Calculated properties

Task: estimate the DFT-HSE06 result for ordered Zn0.2Cd0.8Se (space group I-4).
Answer: computed band gap 1.70 eV

Task: estimate the DSH result for PN9 (space group R-3).
Answer: computed band gap 6.37 eV

Q: What does DFT-HSE06 give for GaHgTe2 (space group I4/mcm)?
A: The computed band gap is 0.00 eV.

Q: What does DFT (LDA) give for As2SiZr6 (space group P-62m) (using the Zr6SiSb2 cell parameters)?
A: The computed band gap is 0.00 eV.

Task: estimate the DFT-PBEsol result for stannite CZTS (remark: doubtful: the gap is so narrow that the bands may be crossed or inverted).
Answer: computed band gap 0.02 eV

Task: estimate the HSE06+D3 result for C9H3Cl2NO2S (space group C2/c) (at a pressure of 1.5 GPa).
Answer: computed band gap 3.68 eV

Task: estimate the DFT (LDA) result for YGe2TaO8 (space group I-4m2) (+4.5% uniaxial strain along [001]).
Answer: computed band gap 3.04 eV

Task: estimate the DFT-r2SCAN result for hafnium (space group R-3m).
Answer: computed band gap 0.00 eV
In the lab, Hf (P63/mmc) shows a band gap of 0 eV (a metal, no gap).

Q: What does DFT-r2SCAN give for rock-salt strontium sulfide?
A: The computed band gap is 2.90 eV.
As measured, it has a band gap of 4.3 eV (face-centred cubic).

Q: What does B1WC give for S7SeSn3Ti (space group R3m) (+2% strain along [0001], no Poisson relaxation)?
A: The computed band gap is 1.35 eV.

Task: estimate the optB88-vdW result for Sr6Pt2Au (space group P-31m).
Answer: computed band gap 0.00 eV

Q: What does DFT-HSE06 give for MnO4Ti (space group P21/c) (+1% equibiaxial strain in (001))?
A: The computed band gap is 2.02 eV.

Task: estimate the sX-LDA result for HfPt2S2Se4 (space group P3m1) ((0001)-plane biaxial strain: -2.4%, cell clamped out of plane).
Answer: computed band gap 0.29 eV

Task: estimate the DFT-PBEsol result for SSe3Zr5 (space group Cm).
Answer: computed band gap 0.00 eV

Q: What does DFT-r2SCAN give for strontium peroxide (space group I4/mmm) (at a pressure of 3 GPa)?
A: The computed band gap is 3.46 eV.

Task: estimate the DFT-r2SCAN result for Ag3GeS4 (space group Pmn21) (-2% uniaxial strain along [001]).
Answer: computed band gap 0.00 eV